La4Mg7Ge6 (C2/m): theory against experiment

Volume: calculated: DFT (r2SCAN) 23.85 Å³/atom; DFT (PBEsol) 23.21 Å³/atom | lab: 23.76 Å³/atom (296 K, diffraction)